Calculated properties

K2AgAlCl6 in Fm-3m / PET-OMAD-S (machine-learned potential) / bulk modulus 34 GPa
BaSc2ZrS4 in C2/m / MACE-MPA-0 (machine-learned potential) / energy of formation -1.72 eV/atom
Ru2PtCoAl2 in P4mm / SevenNet-0 (machine-learned potential) / bulk modulus 198 GPa
NbTaK2O6 in P4mm, no. 99 / PBEsol / mean electron mass 0.41 m_e
Heusler Co2FeGe / PBE / computed band gap 0.00 eV
AlAgZn2 in F-43m, no. 216 / PET-MAD-S 1.6 (machine-learned potential) / volume 15.5 Å³/atom
B2 RuTi in Pm-3m / PET-OMat-S (machine-learned potential) / energy of formation -0.74 eV/atom; vs experiment: formation enthalpy = -154 kJ/mol (by calorimetry)
WP in P-6m2, no. 187 / PET-OMat-S (machine-learned potential) / elastic constant C44 171.3 GPa / Poisson's ratio (Hill average) 0.241 / longitudinal speed of sound in a polycrystal 5.896 km/s / transverse speed of sound in a polycrystal 3.444 km/s / elastic Debye temperature 465.2 K; vs experiment: WP (Pnma): Debye temperature = 472 K (single crystal, calorimetric, low-temperature specific heat)
SnSi2Ge3 in Imm2, no. 44, (001) plane strained biaxially by -2.4% / PBE / volume 23.6 Å³/atom
8H-ZnS, uniaxial [0001] strain of -1.5% / PBE / lattice constant a 3.860 Å / lattice constant c 24.77 Å / density 4.051 g/cm³ / mean distance to the nearest neighbour 2.342 Å / shortest distance from S to its first shell of neighbours 2.341 Å / longest distance from S to its first shell of neighbours 2.354 Å; vs experiment: unstrained ZnS (8H, P63mc): a = 3.82, c = 24.96 Å; unstrained ZnS (wurtzite, P63mc): density = 4.09 g/cm³ (natural mineral)
TiMnO4 in Cmmm, no. 65, +2.4% biaxial (100) strain at constant perpendicular cell length / LDA / mean distance to the nearest neighbour 1.899 Å / shortest distance from O to its first shell of neighbours 1.888 Å / longest distance from O to its first shell of neighbours 2.031 Å
Li3OCl in Pm-3m, no. 221 / PBE0 / computed smallest direct gap 7.244 eV
NbS2, 2D sheet / r2SCAN / density of states within about 0.2 eV of the Fermi level 0.894 states/eV per atom
Pb6SSe3Te2 in Pm, no. 6, uniaxial [001] strain of +1.5% / PBEsol / lattice constant a 7.537 Å / lattice constant b 4.348 Å / lattice constant c 10.87 Å / density 8.242 g/cm³ / mean distance to the nearest neighbour 3.054 Å / shortest distance from Se to its first shell of neighbours 3.046 Å
ZnMgK2H6 in Fm-3m, no. 225 / PET-OMat-S (machine-learned potential) / lowest optical phonon at the zone centre (negative if imaginary) 140.7 cm⁻¹
Zn4SeS3 in P-43m / PBEsol (remark: without LO-TO splitting) / top optical phonon 310 cm-1